Task: estimate the r2SCAN result for Hf₄CN₃ (space group R3̄m, rhombohedral).
Answer: volume per atom 11.8 Å3/atom

Q: What does r2SCAN give for Ag₈OsV₇F₄₈ (space group R3̄, rhombohedral)?
A: The volume per atom is 14.1 Å3/atom.

Task: estimate the r2SCAN result for Zn7FeTa8O28 (space group P1).
Answer: volume per atom 12.5 Å3/atom

Task: estimate the r²SCAN0 result for BaCa₂₆O₂₇ (space group Fm3̄m, cubic).
Answer: volume per atom 13.9 Å3/atom

Q: What does r2SCAN give for NbPd2Pt (space group I4/mmm)?
A: The volume per atom is 15.4 Å3/atom.

Task: estimate the r2SCAN result for Zr₂GeTe (space group R3m, rhombohedral).
Answer: volume per atom 22.7 Å3/atom

Task: estimate the optB86b-vdW result for ScTeSe₄ (space group C2/m, monoclinic).
Answer: volume per atom 25.8 Å3/atom

Task: estimate the r2SCAN result for ZrZn2Sn (space group P4/mmm).
Answer: volume per atom 18.1 Å3/atom

Task: estimate the r²SCAN+rVV10 result for Cu₂HgSiTe₃S (space group Cm, monoclinic).
Answer: volume per atom 25.3 Å3/atom

Task: estimate the r²SCAN+U result for magnesioferrite (MgFe₂O₄).
Answer: volume per atom 10.8 Å3/atom
Measurements on MgFe2O4 (Fd-3m) find a volume of 10.43 Å³/atom (diffraction).

Task: estimate the r²SCANh result for kanonaite (MnAlSiO₅).
Answer: volume per atom 11.4 Å3/atom

Q: What does HSE06 give for kesterite Cu2ZnSnSe4 (space group I-4)?
A: The volume per atom is 23.5 Å3/atom.
Experimentally, Cu2ZnSnSe4 (I-42m) has a volume of 22.93 Å³/atom (diffraction).

Q: What does r²SCAN+rVV10 give for KLi₃Al₄Se₆ (space group C2/m, monoclinic)?
A: The volume per atom is 22.7 Å3/atom.

Q: What does r2SCAN give for Ni₂MnTe₃ (space group P2₁/m, monoclinic)?
A: The volume per atom is 23.4 Å3/atom.

Q: What does PBEsol give for Hf₅Al₃N (space group P6₃/mcm, hexagonal)?
A: The volume per atom is 17.3 Å3/atom.

Q: What does HSE06 give for LaGd₁₅Cu₁₆O₄₈ (space group R32, rhombohedral)?
A: The volume per atom is 10.9 Å3/atom.